Calculated properties

Formula; Space group; Case; Method; Remark; Result; experimental value
Y4S5O; Cm; -; DFT-r2SCAN; doubtful: it includes the strain energy of another functional's geometry; heat of formation -2.61 eV/atom; -
TiZr2HfSe8; Amm2, orthorhombic; -; DFT-PBE; doubtful: the gap is so narrow that the bands may be inverted; average electron effective mass 1.58 m0; -
Al5AgS8; F-43m, cubic; at 6 gigapascals; PET-OMat-S+D3(BJ) (machine-learned potential); -; average volume per atom 17.2 Å^3/atom; -
YLaH2O4; Pm, monoclinic; -; DFT-r2SCAN; -; average electron effective mass 0.61 m0; -
Al2YN3; P-3m1, trigonal; -; DFT-PBE; -; "polycrystalline shear modulus in the Voigt-Reuss-Hill approximation 115.0 GPa; E_Hill 289.6 GPa; single-crystal elastic constant C11 371.7 GPa; single-crystal elastic constant C12 132.0 GPa; single-crystal elastic constant C13 80.18 GPa"; -
B1 lanthanum antimonide; -; +1% equibiaxial strain in (001); DFT-PBEsol; -; "avg. Fermi velocity vF 5.943 10⁵ m/s; ΔE vs. the undeformed cell 3.186 meV/atom; average of the two in-plane principal stresses (tension taken as positive) 1.450 GPa"; -
Ti2ZrBa3O9; Amm2, orthorhombic; ε_[100] = -1%, uniaxial; DFT-PBE; -; "cell length a 4.060 Å; unit-cell edge length b 17.56 Å; lattice parameter c 5.882 Å; calculated density 5.885 g/cm^3; mean nearest-neighbour distance 2.126 Å; shortest Zr–X distance (X in the first shell) 2.042 Å"; -
NaLaSn2S6; P4/mmm; -; PET-OMat-S (machine-learned potential); -; average volume per atom 25.3 Å^3/atom; -
MnTl2GeTe4; I-42m, tetragonal; -1.2% equibiaxial strain in (001); SevenNet-0 (machine-learned potential); -; average volume per atom 32.0 Å^3/atom; unstrained MnTl2GeTe4 (I-42m): volume 30.70 Å³/atom (175 K, diffraction)
ordered Hf0.5Ti0.5S2; P-4m2, tetragonal; -; DFT-PBEsol; -; heat of formation -1.18 eV/atom; -
GaIn2P3; I-4m2, tetragonal; -; PET-OMat-S+D3(BJ) (machine-learned potential); -; heat of formation -0.24 eV/atom; -
PbSi4C5; P3m1; -; DFT-PBEsol; -; average volume per atom 11.7 Å^3/atom; -
AgNiCuAl; P4mm; -; MACE-MPA-0 (machine-learned potential); -; "polycrystalline shear modulus in the Voigt-Reuss-Hill approximation 40.10 GPa; E_Hill 107.7 GPa; single-crystal elastic constant C11 140.9 GPa; single-crystal elastic constant C12 95.02 GPa; single-crystal elastic constant C13 106.1 GPa; single-crystal elastic constant C33 129.1 GPa"; -
trimanganese silicide; Fm-3m, cubic; -; DFT-PBEsol; doubtful; heat of formation -0.39 eV/atom; formation enthalpy -25.6 kcal/mol (298 K)
ordered W0.5Mo0.5; Cmmm, orthorhombic; -; r2SCAN+SOC; -; density of states N(E) averaged over approximately EF ± 0.2 eV 0.459 states/eV per atom; -
PbSnO3; I4/m; -; DFT-PBEsol; -; computed Eg 1.44 eV; PbSnO3 (Fd-3m): band gap 2.8 eV (powder, UV-vis diffuse reflectance)
TaBiCa2O6; I4/m, tetragonal; -; DFT-r2SCAN; doubtful: it includes the strain energy of another functional's geometry; heat of formation -2.65 eV/atom; -
ScInCu2O4; P-31m, trigonal; -; DFT-HSE06; -; computed Eg 2.53 eV; -
ordered MnSe0.5Te0.5; -; 2D sheet; DFT-PBE; doubtful; work function φ 4.53 eV; -
SnTiSe4; -; 2D sheet, in-plane εxx = εyy = +0.8%; PET-MAD-S 1.6 (machine-learned potential); -; "ΔE vs. the undeformed cell 1.200 meV/atom; avg. in-plane σ2D (tension > 0) 0.595 N/m"; -
Ni3Co2Si10; R-3m, rhombohedral; ε_[0001] = +0.5%, uniaxial; DFT-PBEsol; -; average volume per atom 12.7 Å^3/atom; -
AlTaO4; Cmc21; +3% uniaxial strain along [001], other dimensions held; DFT-PBE; -; "mean nearest-neighbour distance 1.855 Å; shortest O–X distance (X in the first shell) 1.796 Å; maximum distance from O to its first-shell neighbors 2.019 Å"; -
cubic aluminum phosphide; -; +2.25% equibiaxial strain in (001); GFN1-xTB (tight binding); -; lowest zone-center optical phonon frequency (negative if imaginary) 353.0 cm^-1; -
In2SnTe4; I-4m2, tetragonal; -; DFT-PBEsol; -; average volume per atom 31.2 Å^3/atom; -